DFT results

* MgYNi2Ga2 (#12): PBEsol+DMFT calculated band gap Eg 0.00 eV
* TiSi (#123): DFT-LDA near-Fermi-level density of states (DOS, window half-width ≈ 0.2 eV) 0.510 states/eV per atom, mean Fermi velocity ⟨vF⟩ 4.927 10⁵ m/s
* ordered In0.5Ga0.25Al0.25P (#8), -2.4% equibiaxial strain in (100): HSE06 hybrid DFT calculated band gap Eg 1.81 eV; vs expt.: unstrained In0.5Ga0.25Al0.25P (alloy, F-43m): band gap 2.25 eV (disordered alloy, at direct-indirect crossover composition)
* Ni6BiSb (Cmmm): r2SCAN meta-GGA formation energy from the elements 0.09 eV atom⁻¹
* Ba2LuSbO6 (#225): r2SCAN meta-GGA calculated band gap Eg 4.40 eV
* body-centered cubic K, -2% equibiaxial strain in (001): r2SCAN meta-GGA in-plane ρλ product 22.82 10⁻¹⁶ Ω m², out-of-plane (c-axis) ρλ product 22.79 10⁻¹⁶ Ω m², E(ε) − E(0) 0.624 meV per atom, average in-plane stress (σxx + σyy)/2 (tensile > 0) -0.048 GPa
* CrNbC2 (#25): GGA-PBEsol near-Fermi-level density of states (DOS, window half-width ≈ 0.2 eV) 0.777 states/eV per atom, mean Fermi velocity ⟨vF⟩ 2.675 10⁵ m/s, Hill shear modulus 131.1 GPa, Young's modulus (Voigt–Reuss–Hill average) 344.5 GPa, Hill-averaged Poisson ratio 0.314, longitudinal wave speed cL in a polycrystal 8.190 km s⁻¹
* LiFeTi2O6 (R3): r2SCAN meta-GGA (remark: not the ground state; without LO-TO splitting) highest phonon wavenumber at q = 0 (without LO–TO splitting) 736 cm⁻¹
* ScMo2Si2 (#127): GGA-PBEsol bulk modulus B 185 GPa
* L10 VRh: r2SCAN meta-GGA V/N 13.4 Å³ per atom; vs expt.: volume 13.58 Å³/atom (diffraction)
* Rb2CuAuO4 (Amm2): GGA-PBEsol V/N 20.5 Å³ per atom
* ordered Mg0.25Zn0.75SiAs2 (#1): mTASK direction-averaged hole mass mh (harmonic mean) 0.305 m0
* AuIn3P2Se2 (#115): GGA-PBEsol (remark: without LO-TO splitting) highest phonon wavenumber at q = 0 (without LO–TO splitting) 313 cm⁻¹
* TiCoAl2 (#123): DFT-LDA V/N 13.2 Å³ per atom
* Mg2NiPd (#225): vdW-DF2 formation energy from the elements -0.54 eV atom⁻¹
* hexagonal GaTe, under uniaxial strain of +1.2% in the [1-100] direction: rVV10 lowest zone-center optical phonon frequency (negative if imaginary) 16.56 cm⁻¹